| Formula | Space group | System | Theory | Remark | Result | measured |
|---|---|---|---|---|---|---|
| rhombohedral FeBiO3 | - | - | DFT-PBE | - | lattice parameter along the a axis 5.629 Å; unit cell dimension c 14.03 Å | a = 5.582, c = 13.878 Å (diffraction) |
| In2Pt3 | P63/mmc | - | PW91 | doubtful: it includes the strain energy of another functional's geometry | formation energy per atom -0.46 eV/atom | - |
| PdTiGe | P31m | neutral V(Ti), 27-atom cell, from the pure elements | DFT-PBE | - | defect formation energy 2.21 eV | - |
| Ge2RhVTe6 | R3 | sheet, 2 layers | DFT (LDA) | - | electronic density of states near the Fermi level (within about 0.2 eV) 0.512 states/eV per atom; spin polarization near the Fermi level 94.15 %; largest local magnetic moment (spin contribution) 1.814 μB | - |
| AsPS3 | P21/c | - | r2SCAN+D4 | - | electron effective mass m* 0.94 m₀ | - |
| CdSnCl4 | C2/m | sheet, 2 layers | HSE06@PBE | - | E_vac − E_VBM 7.35 eV | - |
| Cu3Co3Fe2 | P4mm | neutral Fe(Cu) (next to 2 Co, 6 Cu and 4 Fe), 32-atom cell, from the pure elements | DFT-PBEsol | - | defect formation energy -0.10 eV | - |
| Nb5Se2S2 | C2/m | (001) face, 13.8 Å film | WC | doubtful: it includes the strain energy of another functional's geometry | E_surf 0.89 J m⁻² | - |
| HfZrBa2O6 | P4/mmm | neutral V(O) (next to 2 Zr), 30-atom cell | DFT-PBE | - | calculated max. energy gap near E_F 2.704 eV; calculated energy gap between occupied and unoccupied states 0.186 eV | - |
| MoSSe | P63mc | sheet, 1 layer | LDA (VWN) | - | orientationally averaged effective hole mass (harmonic average) 0.670 m₀ | - |
| CoZn3O4 | Pm | B substituting for Zn (site 3 of 3), 1 in 12 | DFT-PBEsol | - | lattice parameter along the a axis 5.137 Å; lattice parameter b 3.150 Å; unit cell dimension c 5.539 Å; average distance from the dopant site to its 4 nearest neighbors 1.513 Å; volume change per atom -4.015 % | - |
| TiWAgCu2 | I4mm | (110) surface, 3.8 Å film | DFT-PBEsol | - | E_surf 1.91 J m⁻² | - |